DFT results

La2Ru3Co [R-3m] / GGA-PBEsol (remark: without LO-TO splitting) / top zone-centre optical mode: 238 cm⁻¹
FeO4 [I-42m], at 6 GPa / PET-OMat-S+D3(BJ) (machine-learned potential) / cell volume per atom: 11.1 Å3/atom
ordered Ba$_{0.5}$Sr$_{0.5}$SO$_4$ [R$\bar{3}$], P = 5 GPa / PBEsol0+SOC / calculated min. direct gap: 9.103 eV
Cs$_2$SrCdBi$_2$ [P$\bar{4}$m2] / r²SCAN / density ρ: 5.572 g/cc / average nearest-neighbor distance: 3.512 Å / cell parameter a: 5.346 Å / cell parameter along the c axis: 9.215 Å / mean distance d$_{avg}$ of the 4 nearest atoms from the Cd site: 3.249 Å
AlB$_2$PAs$_2$ [Imm2] / r²SCAN (remark: without LO-TO splitting) / top zone-centre optical mode: 703 cm⁻¹
SrPbSSe [P4/mmm] / HSE / calculated min. direct gap: 1.408 eV
ordered Sr$_{0.5}$Ca$_{0.5}$IrFeGe$_2$ [C222] / r²SCAN+rVV10 / cell volume per atom: 18.0 Å3/atom
Cr3Si-type V$_3$Pt, uniaxially strained by +0.75% along [110] / HISS / calculated electronic band gap: 0.00 eV [observed: unstrained V3Pt (Pm-3n): band gap = 0 eV (a metal, no gap)]
MgAl2HfO6 [R3], on the lattice of MgGa2HfO6 / r²SCAN (remark: without LO-TO splitting) / top zone-centre optical mode: 658 cm⁻¹
Ca$_2$YAuO$_6$ [Fm$\bar{3}$m] / DD-r²SCANH / calculated min. direct gap: 4.260 eV
ordered BiSeI$_{0.75}$Cl$_{0.25}$ [Cm] / LDA / cell volume per atom: 31.8 Å3/atom
BeZn3Te4 [P-4m2], -1.2% biaxial strain in the (100) plane / GGA-PBEsol / cell volume per atom: 26.0 Å3/atom